DFT results

* In2TeS2 (I41md): DD-r2SCANH with spin-orbit coupling calculated electronic band gap 2.91 eV
* KTeF5 (Pbcm): HSE06 hybrid DFT calculated electronic band gap 6.88 eV
* CsSmO2 (P63/mmc): DD-r2SCANH (remark: 4f levels left out) calculated electronic band gap 5.32 eV
* LaNi3Ge2 (P63/mmc): r2SCAN meta-GGA calculated electronic band gap 0.00 eV
* half-Heusler zirconium nickel tin: DD-r2SCANH with spin-orbit coupling calculated electronic band gap 0.75 eV [measured: band gap = 0.66 eV (half-Heusler, single crystal, ARPES)]
* Y2V2O7 (P-1): r2SCAN+U calculated electronic band gap 0.77 eV
* Ba5Nb4O15 (P-3m1): r2SCANh calculated electronic band gap 4.05 eV [measured: band gap = 3.59 eV (powder, UV-vis diffuse reflectance)]
* RbLiZn2O3 (P42/mnm): HSE06 hybrid DFT calculated electronic band gap 3.65 eV
* La4Al2O9 (P21/c): HSE06 hybrid DFT calculated electronic band gap 5.75 eV
* NdScSi (I4/mmm): r2SCAN+rVV10 (remark: 4f levels left out) calculated electronic band gap 0.00 eV
* DyCu6O8Cl (Fm-3m): r2SCAN meta-GGA (remark: 4f levels left out) calculated electronic band gap 0.00 eV
* InPS4 (I-4): HSEsol calculated electronic band gap 3.50 eV [measured: band gap = 3.44 eV]
* GaTa4Te4Se4 (F-43m): r2SCAN+rVV10 calculated electronic band gap 0.00 eV
* Cu6ZnFe2Sn3S12 (I-4): HSE06 hybrid DFT calculated electronic band gap 1.39 eV
* Ba2CdTe3 (Pnma): HSE06 hybrid DFT calculated electronic band gap 2.16 eV
* Bi3AsS3 (P21/m): HSE06 hybrid DFT (remark: without spin-orbit coupling) calculated electronic band gap 0.69 eV
* Pd5CuBi2 (Pmma): r2SCAN meta-GGA calculated electronic band gap 0.00 eV
* sulvanite Cu3NbSe4 (P-43m): DD-r2SCANH with spin-orbit coupling calculated electronic band gap 2.31 eV [measured: band gap = 2.17 eV (powder, diffuse reflectance edge)]
* Ac2GeO5 (Pnma): HSE06 hybrid DFT calculated electronic band gap 5.09 eV
* TlAgTe3 (C2/c): HSE06 hybrid DFT calculated electronic band gap 1.00 eV
* Pd3Ag6Au2 (P-1): r2SCAN meta-GGA calculated electronic band gap 0.00 eV
* As2S5 (P21/c): evGW0 calculated electronic band gap 3.53 eV [measured: As2S5 (amorphous): optical gap = 2.2 eV (optical absorption edge)]
* PbTi(BO3)2 (R-3): HSE06 hybrid DFT calculated electronic band gap 3.97 eV
* Y6TeO12 (R-3): DD-r2SCANH with spin-orbit coupling calculated electronic band gap 6.03 eV
* TlVO3 (Pbcm): HSE06 hybrid DFT calculated electronic band gap 4.35 eV
* aluminum monoselenide (R-3m): G0W0 with spin-orbit coupling calculated electronic band gap 2.17 eV
* SmMn6Sn6 (P6/mmm): r2SCAN meta-GGA (remark: 4f levels left out) calculated electronic band gap 0.00 eV
* tetragonal SrC2 (I4/mmm): HSE06 hybrid DFT calculated electronic band gap 2.97 eV
* kesterite Ag2ZnGeS4 (I-4): HSE06+D3 calculated electronic band gap 2.28 eV [measured: Ag2ZnGeS4 (phase not stated): band gap = 2.5 eV (powder)]
* CaMgZnAs2 (P3m1): r2SCAN meta-GGA calculated electronic band gap 1.23 eV
* AuScO2 (R-3m): HSE06 hybrid DFT calculated electronic band gap 2.95 eV
* SrRh6As4 (P-6m2): r2SCAN meta-GGA calculated electronic band gap 0.00 eV